Simulation summary

When Cu$_{5}$LiBr$_{6}$ [P3m1, No. 156] is calculated with HSE06, the calculated least direct gap is 2.75 eV and the calculated band gap with spin-orbit coupling is 2.73 eV. When C2H4N4S [P21/c] is calculated with HSE06, the calculated least direct gap is 4.52 eV and the calculated band gap with spin-orbit coupling is 4.47 eV. We ran HSE06 on Sn$_{2}$SrSe$_{4}$ [Pnma, No. 62] and found that its calculated least direct gap is 1.63 eV, its calculated band gap with spin-orbit coupling is 1.40 eV and its calculated least direct gap with spin-orbit coupling is 1.61 eV. We ran HSE06 on tetragonal scheelite VBiO$_{4}$ and found that its calculated least direct gap is 3.37 eV, its calculated band gap with spin-orbit coupling is 3.10 eV and its calculated least direct gap with spin-orbit coupling is 3.18 eV. When C$_{10}$H$_{20}$I$_{8}$S$_{4}$ [P$\bar{1}$, No. 2] is calculated with r²SCAN+rVV10, the calculated least direct gap is 2.17 eV and the calculated band gap with spin-orbit coupling is 1.94 eV. We ran HSE06 on LiAgS [Cmme] and found that its calculated least direct gap is 3.27 eV and its calculated band gap with spin-orbit coupling is 2.63 eV. When Ag2BiZnF8 [P2/m] is calculated with HSE06, the calculated least direct gap is 0.58 eV and the calculated band gap with spin-orbit coupling is 0.45 eV. When C$_{5}$H$_{5}$CoN$_{5}$O$_{3}$ [P$\bar{1}$, No. 2] is calculated with HSE06, the calculated least direct gap is 2.69 eV. When GaBeAcO$_{4}$ [I$\bar{4}$, No. 82] is calculated with r2SCAN, the calculated least direct gap is 4.39 eV and the calculated band gap with spin-orbit coupling is 4.23 eV. When RbCdPuBr6 [P-31c] is calculated with r²SCAN+rVV10, the calculated least direct gap is 1.08 eV and the calculated band gap with spin-orbit coupling is 0.93 eV. When TaNiO$_{4}$ [I4$_{1}$md, No. 109] is calculated with HSE06, the calculated least direct gap is 2.10 eV and the calculated band gap with spin-orbit coupling is 2.07 eV. We ran r2SCAN on antiferroelectric KCN and found that its calculated least direct gap is 5.92 eV. We ran r²SCAN+rVV10 on Tl3Ca2Cl7 [Cmmm] and found that its calculated least direct gap is 3.57 eV and its calculated band gap with spin-orbit coupling is 3.18 eV. We ran HSE06 on NbRb$_{2}$I$_{5}$Cl [I4mm, No. 107] and found that its calculated least direct gap is 1.52 eV. When Cu$_{2}$AgTlF$_{8}$ [I422, No. 97] is calculated with HSE06, the calculated least direct gap is 2.34 eV and the calculated band gap with spin-orbit coupling is 2.22 eV. We ran HSE06 on BaSrYBiO6 [F-43m] and found that its calculated least direct gap is 3.97 eV, its calculated band gap with spin-orbit coupling is 4.00 eV and its calculated least direct gap with spin-orbit coupling is 4.00 eV. We ran HSE06 on OsSrNa$_{2}$Cl$_{8}$ [P2/m, No. 10] and found that its calculated least direct gap is 1.89 eV. When Ag$_{2}$BaF$_{8}$ [I422, No. 97] is calculated with r2SCAN, the calculated least direct gap is 2.22 eV. We ran HSE06 on MnSrF$_{4}$ [Cmcm, No. 63] and found that its calculated least direct gap is 4.50 eV. We ran HSE06 on VTl$_{2}$NaBr$_{6}$ [R$\bar{3}$, No. 148] and found that its calculated least direct gap is 2.50 eV and its calculated band gap with spin-orbit coupling is 2.34 eV. We ran HSE06 on YbIrO3 [Cmcm] and found that its calculated least direct gap is 1.87 eV. When Cs2PuI4Cl2 [C2/m] is calculated with r²SCAN+U, the calculated least direct gap is 0.87 eV and the calculated band gap with spin-orbit coupling is 0.93 eV. We ran HSE06 on CsNa(ClO₃)₂ [C2/c] and found that its calculated least direct gap is 7.01 eV and its calculated band gap with spin-orbit coupling is 7.01 eV. When C$_{5}$H$_{12}$ClN [P2$_{1}$/c, No. 14] is calculated with HSE06, the calculated least direct gap is 5.93 eV and the calculated band gap with spin-orbit coupling is 5.93 eV. When ThBaTl$_{2}$S$_{4}$ [P2/m, No. 10] is calculated with HSE06, the calculated least direct gap is 2.24 eV, the calculated band gap with spin-orbit coupling is 1.93 eV and the calculated least direct gap with spin-orbit coupling is 2.10 eV. We ran HSE06 on ReRb$_{2}$Cl$_{4}$F$_{2}$ [C2/m, No. 12] and found that its calculated least direct gap is 2.94 eV. When AuSe$_{6}$Br$_{2}$ [P$\bar{1}$, No. 2] is calculated with HSE06, the calculated least direct gap is 1.03 eV and the calculated band gap with spin-orbit coupling is 0.86 eV. We ran GW (G0W0@r²SCAN) on AuF$_{3}$ [P6$_{1}$22, No. 178] and found that its calculated least direct gap is 4.63 eV, its quasiparticle weight at valence top is 0.73, its quasiparticle weight at conduction bottom is 0.74, its calculated band gap with spin-orbit coupling is 4.47 eV and its calculated least direct gap with spin-orbit coupling is 4.47 eV. When YbPb$_{2}$SbO$_{6}$ [C2/m, No. 12] is calculated with r2SCAN, the calculated least direct gap is 0.86 eV and the calculated band gap with spin-orbit coupling is 0.67 eV. When NaBiCu2O4 [P4/nmm] is calculated with r²SCAN+U, the calculated least direct gap is 1.43 eV and the calculated band gap with spin-orbit coupling is 1.27 eV. When MgHoRbCl$_{6}$ [P$\bar{3}$1c, No. 163] is calculated with HSE06 (remark: 4f levels left out), the calculated least direct gap is 6.88 eV. We ran HSE06 on Hg$_{4}$BiSe$_{2}$Cl$_{5}$ [P2$_{1}$/c, No. 14] and found that its calculated least direct gap is 3.14 eV, its calculated band gap with spin-orbit coupling is 2.52 eV and its calculated least direct gap with spin-orbit coupling is 2.58 eV. In the lab, Hg4BiSe2Cl5 (P21/c) shows a band gap of 2.53 eV (powder, diffuse reflectance).